DFT results

* Cd2Zn2SeSTe2 (P3m1): DFT-PBEsol crystal density 5.508 g/cm^3, average nearest-neighbour interatomic distance 2.495 Å, lattice parameter along the a axis 4.252 Å, cell parameter along the c axis 13.90 Å, mean distance d_avg of the 4 nearest atoms from the Cd site 2.651 Å
* SnGePb6 (P-42m): DFT-PBE crystal density 7.382 g/cm^3, average nearest-neighbour interatomic distance 2.905 Å, lattice parameter along the a axis 6.822 Å, cell parameter along the c axis 6.934 Å, mean distance d_avg of the 4 nearest atoms from the Pb site 2.993 Å
* VTaSi₂ (No. 25): DFT-PBEsol crystal density 8.375 g/cm^3, average nearest-neighbour interatomic distance 2.559 Å, lattice parameter along the a axis 3.058 Å, cell length b 3.944 Å, cell parameter along the c axis 4.736 Å, mean distance d_avg of the 12 nearest atoms from the V site 2.723 Å
* Y₂InN₃ (No. 71): DFT-PBEsol crystal density 6.728 g/cm^3, average nearest-neighbour interatomic distance 2.385 Å, lattice parameter along the a axis 3.405 Å, cell length b 4.830 Å, cell parameter along the c axis 10.05 Å, mean distance d_avg of the 6 nearest atoms from the Y site 2.394 Å
* MgIn2Se4 (R-3m): PBE+D3(BJ) crystal density 4.998 g/cm^3, average nearest-neighbour interatomic distance 2.583 Å, lattice parameter along the a axis 4.070 Å, cell parameter along the c axis 39.58 Å, closest interatomic contact involving indium 2.515 Å; vs experimental value: a = 4.03, c = 39.7 Å
* PtNi2GeSi2 (Pm): DFT-PBEsol crystal density 9.467 g/cm^3, average nearest-neighbour interatomic distance 2.387 Å, lattice parameter along the a axis 4.857 Å, cell length b 3.298 Å, cell parameter along the c axis 9.664 Å, interaxial angle β in the conventional cell 90.08 deg
* ordered ZnTe₀.₂₅Se₀.₇₅ (No. 215): DFT-r2SCAN crystal density 5.383 g/cm^3, average nearest-neighbour interatomic distance 2.489 Å, lattice parameter along the a axis 5.780 Å, mean distance d_avg of the 4 nearest atoms from the Zn site 2.504 Å
* aluminum nitride (AlN) (No. 216): DFT-PBEsol crystal density 3.245 g/cm^3, average nearest-neighbour interatomic distance 1.896 Å, lattice parameter along the a axis 4.378 Å, mean distance d_avg of the 4 nearest atoms from the N site 1.896 Å; vs experimental value: a = 4.38 Å (zincblende, metastable polytype); AlN (phase not stated): density 3.26 g/cm³ (298 K, hexagonal)
* thallium(I) fluoride (TlF) (No. 216): DFT-PBE crystal density 6.388 g/cm^3, average nearest-neighbour interatomic distance 2.662 Å, lattice parameter along the a axis 6.147 Å, mean distance d_avg of the 4 nearest atoms from the F site 2.662 Å; vs experimental value: TlF (Pbcm): density 8.23 g/cm³ (277 K)
* Ga₂GeSiO₇ (No. 8): DFT-PBEsol crystal density 4.896 g/cm^3, average nearest-neighbour interatomic distance 1.733 Å, lattice parameter along the a axis 6.161 Å, cell length b 8.247 Å, cell parameter along the c axis 4.842 Å, interaxial angle β in the conventional cell 103.8 deg
* InAl₂N₂As (No. 156): DFT-PBEsol crystal density 5.014 g/cm^3, average nearest-neighbour interatomic distance 2.044 Å, lattice parameter along the a axis 3.066 Å, cell parameter along the c axis 11.05 Å, mean distance d_avg of the 4 nearest atoms from the N site 1.923 Å
* HfVN₂ (No. 123): DFT-PBEsol crystal density 10.56 g/cm^3, average nearest-neighbour interatomic distance 2.163 Å, lattice parameter along the a axis 3.059 Å, cell parameter along the c axis 4.325 Å, mean distance d_avg of the 6 nearest atoms from the V site 2.163 Å
* TaCrN₂ (No. 44): DFT-PBE crystal density 11.21 g/cm^3, average nearest-neighbour interatomic distance 2.121 Å, lattice parameter along the a axis 2.887 Å, cell length b 5.492 Å, cell parameter along the c axis 4.874 Å, mean distance d_avg of the 6 nearest atoms from the Cr site 2.144 Å
* ZrSiC₂ (No. 156), ordered, space group P3m1, 38% unlike pairs: DFT-PBE crystal density 4.429 g/cm^3, average nearest-neighbour interatomic distance 1.992 Å, lattice parameter along the a axis 3.321 Å, cell parameter along the c axis 22.51 Å
* TiTaNbC3 (P-3m1), P-3m1 order with 0% unlike pairs: DFT-PBEsol crystal density 9.294 g/cm^3, average nearest-neighbour interatomic distance 2.194 Å, lattice parameter along the a axis 3.114 Å, cell parameter along the c axis 15.22 Å
* BiAs (R3m): DFT-PBE crystal density 8.142 g/cm^3, average nearest-neighbour interatomic distance 2.849 Å, lattice parameter along the a axis 4.232 Å, cell parameter along the c axis 11.20 Å, mean distance d_avg of the 3 nearest atoms from the As site 2.849 Å
* Li2HfN2 (P-3m1): DFT-PBE crystal density 7.253 g/cm^3, average nearest-neighbour interatomic distance 2.112 Å, lattice parameter along the a axis 3.264 Å, cell parameter along the c axis 5.468 Å, mean distance d_avg of the 6 nearest atoms from the Hf site 2.240 Å; vs experimental value: a = 3.253, c = 5.457 Å (hexagonal)
* Sc₂AlRuO₆ (No. 146): DFT-PBE crystal density 4.852 g/cm^3, average nearest-neighbour interatomic distance 1.975 Å, lattice parameter along the a axis 5.180 Å, cell parameter along the c axis 13.87 Å, mean distance d_avg of the 6 nearest atoms from the Sc site 2.139 Å
* YInN₂ (No. 156): DFT (LDA) crystal density 5.980 g/cm^3, average nearest-neighbour interatomic distance 2.168 Å, lattice parameter along the a axis 3.691 Å, cell parameter along the c axis 5.454 Å, mean distance d_avg of the 4 nearest atoms from the Y site 2.216 Å
* HfWO₄ (No. 123): DFT-PBE crystal density 11.22 g/cm^3, average nearest-neighbour interatomic distance 2.156 Å, lattice parameter along the a axis 3.577 Å, cell parameter along the c axis 4.928 Å, mean distance d_avg of the 4 nearest atoms from the W site 2.147 Å
* NbReTe4 (P-6m2): rev-vdW-DF2 crystal density 8.442 g/cm^3, average nearest-neighbour interatomic distance 2.754 Å, lattice parameter along the a axis 3.652 Å, cell parameter along the c axis 13.45 Å, mean distance d_avg of the 6 nearest atoms from the Nb site 2.798 Å
* Pb2BiTaO6 (P4/mmm): DFT (LDA) crystal density 10.21 g/cm^3, average nearest-neighbour interatomic distance 2.210 Å, lattice parameter along the a axis 4.176 Å, cell parameter along the c axis 8.397 Å, mean distance d_avg of the 12 nearest atoms from the Pb site 2.960 Å
* Sr2TiRuO6 (P4/mmm): DFT-PBEsol crystal density 5.899 g/cm^3, average nearest-neighbour interatomic distance 2.098 Å, lattice parameter along the a axis 3.884 Å, cell parameter along the c axis 7.841 Å, mean distance d_avg of the 12 nearest atoms from the Sr site 2.755 Å
* ordered InAs₀.₅Sb₀.₅ (No. 115): DFT-PBE crystal density 5.364 g/cm^3, average nearest-neighbour interatomic distance 2.763 Å, lattice parameter along the a axis 4.543 Å, cell parameter along the c axis 12.79 Å, mean distance d_avg of the 4 nearest atoms from the In site 2.779 Å
* PdFe (No. 123): DFT-PBEsol crystal density 10.32 g/cm^3, average nearest-neighbour interatomic distance 2.532 Å, lattice parameter along the a axis 2.818 Å, cell parameter along the c axis 9.861 Å, mean distance d_avg of the 12 nearest atoms from the Pd site 2.740 Å
* spinel CuRh₄FeS₈: DFT-PBEsol crystal density 5.715 g/cm^3, average nearest-neighbour interatomic distance 2.267 Å, lattice parameter along the a axis 9.709 Å, mean distance d_avg of the 6 nearest atoms from the Rh site 2.350 Å
* LiCuH₂ (No. 194): DFT-PBE crystal density 4.080 g/cm^3, average nearest-neighbour interatomic distance 1.948 Å, lattice parameter along the a axis 2.697 Å, cell parameter along the c axis 9.370 Å, closest interatomic contact involving copper 1.949 Å
* Ti₂AlN₃ (No. 186): DFT-PBE crystal density 3.885 g/cm^3, average nearest-neighbour interatomic distance 1.946 Å, lattice parameter along the a axis 3.210 Å, cell parameter along the c axis 15.78 Å, mean distance d_avg of the 4 nearest atoms from the Ti site 1.990 Å
* NdAuPb (No. 194): DFT-PBEsol crystal density 12.26 g/cm^3, average nearest-neighbour interatomic distance 3.000 Å, lattice parameter along the a axis 4.897 Å, cell parameter along the c axis 7.152 Å, closest interatomic contact involving gold 2.827 Å; vs experimental value: a = 4.764, c = 7.628 Å (CaIn2 type, X-ray powder diffraction)
* B2 NiMn (No. 221), under an applied pressure of 20 GPa: DFT-PBEsol crystal density 8.749 g/cm^3, average nearest-neighbour interatomic distance 2.411 Å, minimum distance from Mn to its nearest neighbors 2.411 Å, longest Mn bond length in the first coordination shell 2.411 Å, volume change -8.818 %
* Cs3RbCl4 (P4/mmm): DFT-PBE crystal density 3.615 g/cm^3, average nearest-neighbour interatomic distance 3.578 Å
* AuPb₂Si₂ (No. 41): DFT-PBE crystal density 9.370 g/cm^3, average nearest-neighbour interatomic distance 2.675 Å, lattice parameter along the a axis 6.431 Å, cell length b 6.274 Å, cell parameter along the c axis 11.73 Å, mean distance d_avg of the 4 nearest atoms from the Si site 2.605 Å